Computed values

| compound | space group | case | measured | theory | remark | result |
|---|---|---|---|---|---|---|
| Nb₂NiSi₂ | Immm | - | - | LDA | - | ΔHf -0.8 eV atom⁻¹ |
| BaSr₂MgTe₄ | P2/m | - | - | MACE-MPA-0 (machine-learned potential) | - | lowest q = 0 optical phonon frequency ν_opt (minus sign if imaginary) 34.50 1/cm |
| PbGe₂Si₅ | P3m1 | - | - | LDA | without LO-TO splitting | top zone-centre optical mode 472 1/cm |
| K₂CdSnS₄ | I4̄2m | 1.5 GPa | - | HSE06 | - | calculated minimum direct band gap 3.309 eV |
| NiAl₂ | P6̄2m | - | - | MACE-MPA-0 (machine-learned potential) | - | ΔHf -0.5 eV atom⁻¹ |
| ZrSe₃ (zirconium triselenide) | P2₁/m | - | optical gap 1.2 eV (ZrSe3 type, optical absorption) | HSE03+SOC | - | calculated band-gap energy 0.8 eV |
| NaCdPO₄ (sodium cadmium orthophosphate) | I4̄ | biaxial ε∥ = +1.5%, (100) plane | - | PBEsol | - | static k value 6 |
| La4SnSe3 | I4/mmm | - | - | HSE06 | without LO-TO splitting | top zone-centre optical mode 176 1/cm |
| CdHgS₂ | I4̄2d | - | - | r2SCAN | - | V/N 26 A^3/atom |
| alpha-plumbous oxide | P4/nmm | - | smallest direct gap 2.84 eV (300 K, optical absorption) | HISS | - | calculated minimum direct band gap 3.716 eV |
| PbHg₄Se₄Te | I4̄m2 | - | - | HSE06 | - | calculated band-gap energy 0.5 eV |
| Nb₂MoCo | P4/mmm | +1.2% uniaxial deformation along [001] | - | r2SCAN+rVV10 | - | net magnetic moment μ 0.3 μB per atom |